Simulation summary

ordered Cd0.4Zn0.6S [#5] was studied in r2SCAN+rVV10, where its mass density equals 4.51 g/cc, its energy relative to competing phases equals 9 meV atom⁻¹ and its E_coh equals 3.19 eV/atom.

the Ca1 In1 (110) surface [#221] was studied in r2SCAN meta-GGA (remark: on (110), nearest to Ca), where its dissociative adsorption barrier of gas-phase H2 (r2SCAN) equals 0.03 eV and its ETS(H2 dissociation, r²SCAN) equals 0.03 eV.

As1 In1 Se1 Zn1 [#31] was studied in r2SCAN+rVV10, where its volume equals 25 Å³/atom.

Within r2SCAN meta-GGA, K3B5PO11(OH)2 [P2/c] is found to have a computed energy band gap of 0.0 eV.

Er2 Li1 O16 Tl2 W4 [#1] was studied in r2SCAN+U (remark: 4f moments left out; the magnetic order is undecided), where its maximum local magnetic moment equals 0.36 μ_B, its net magnetization equals 0.04 T and its energy of the lowest non-ferromagnetic order relative to the ferromagnetic state equals 0.0 meV per magnetic atom.

LaInO [P4/nmm] was studied in HSE06 hybrid DFT, where its mass density equals 6.23 g/cc and its energy relative to competing phases equals 43 meV atom⁻¹.

Within HSE06 hybrid DFT, Li2 O4 Rb2 Si1 [#2] is found to have a computed energy band gap of 5.7 eV.

A single manganese impurity atom in Ge24 Mn1 Pt11 [#10] was studied in r2SCAN meta-GGA, where its impurity solution enthalpy equals 0.22 eV, its dopant solution energy at the solubility limit equals 0.72 eV, its solute misfit volume ΔV equals -0.7 Å³ and its binding energy of the impurity-vacancy pair equals 0.36 eV.

Within r2SCAN meta-GGA, As23 Ir8 Ta1 [#6] is found to have a net magnetic moment μ of 0.0 μB per atom.

Within r2SCANh, cubic titanium disulfide is found to have a volume of 20 Å³/atom. When TiS2 (C2/m) is measured, the volume is 39.12 Å³/atom (diffraction).

Within r2SCAN+rVV10, Hf1 N1 Zr2 [#194] is found to have a volume of 18 Å³/atom.

Co3 Ga4 Ru1 [#47] was studied in r2SCAN meta-GGA, where its shear modulus equals 100 GPa and its Young's modulus (Y) equals 253 GPa.